* TaWMoS₆, two-dimensional structure: r²SCAN density of states within about 0.2 eV of the Fermi level 0.274 states/eV per atom
* ZrSi2 [I4/mmm]: r2SCAN+rVV10 density of states within about 0.2 eV of the Fermi level 0.710 states/eV per atom, mean Fermi velocity 5.151 10⁵ m/s
* Ga₂Al₃N₄As [Imm2]: MS2 density of states within about 0.2 eV of the Fermi level 0.110 states/eV per atom
* AgAu [R3̄m]: r²SCAN density of states within about 0.2 eV of the Fermi level 0.258 states/eV per atom, mean Fermi velocity 14.16 10⁵ m/s
* ZrNiAl [P6̄2m], biaxially strained by +1% in the (112̄0) plane: PBE density of states within about 0.2 eV of the Fermi level 0.559 states/eV per atom, energy relative to the unstrained cell 2.032 meV/atom, mean in-plane stress, positive in tension 2.056 GPa
* cubic SRO [Pm3̄m]: PBEsol density of states within about 0.2 eV of the Fermi level 0.567 states/eV per atom, spin polarisation near the Fermi level 7.16 %, largest spin moment on one atom 0.796 μB; vs measured: SrRuO3 (Pnma): ordered moment = 1.4 μB (for Ru, neutron powder diffraction)
* Ta6AlSb [Pm-3]: WC density of states within about 0.2 eV of the Fermi level 1.180 states/eV per atom
* layered perovskite Sr2MoO4 [I4/mmm]: PBEsol density of states within about 0.2 eV of the Fermi level 0.359 states/eV per atom
* La₂MnCoSi₂ [P4̄m2]: PBEsol density of states within about 0.2 eV of the Fermi level 0.911 states/eV per atom
* ordered Ta₀.₂₅Nb₀.₇₅As₀.₅P₀.₅ [Pmm2], biaxially strained by -3.6% in the (001) plane: PBE (remark: doubtful) density of states within about 0.2 eV of the Fermi level 0.178 states/eV per atom
* Au3Cu3Sn2 [P-6m2], +1% biaxial strain in the (0001) plane: r2SCAN+SOC density of states within about 0.2 eV of the Fermi level 0.260 states/eV per atom
* calcium ruthenium trioxide [I4/mcm]: revTPSS density of states within about 0.2 eV of the Fermi level 0.693 states/eV per atom, spin polarisation near the Fermi level -38.32 %, largest spin moment on one atom 0.348 μB
* ordered K₀.₅Na₀.₅Co₂Se₂ [C2/m], biaxially strained by -0.75% in the (001) plane: PBE density of states within about 0.2 eV of the Fermi level 0.793 states/eV per atom, spin polarisation near the Fermi level 29.22 %, largest spin moment on one atom 0.926 μB, energy relative to the unstrained cell 0.663 meV/atom, mean in-plane stress, positive in tension -0.633 GPa
* Ta₂MoC₃ [P3̄m1]: r²SCAN density of states within about 0.2 eV of the Fermi level 0.405 states/eV per atom
* cobalt monosilicide [P6₃/mmc], NiAs-type input structure: PBEsol density of states within about 0.2 eV of the Fermi level 0.489 states/eV per atom, mean Fermi velocity 5.429 10⁵ m/s, shear modulus (Hill average) 46.88 GPa, Young's modulus (Hill average) 130.4 GPa, energy relative to the P213 structure 279.9 meV/atom
* Ge₂Ga₂Te₅ [P3̄m1]: SCAN density of states within about 0.2 eV of the Fermi level 0.354 states/eV per atom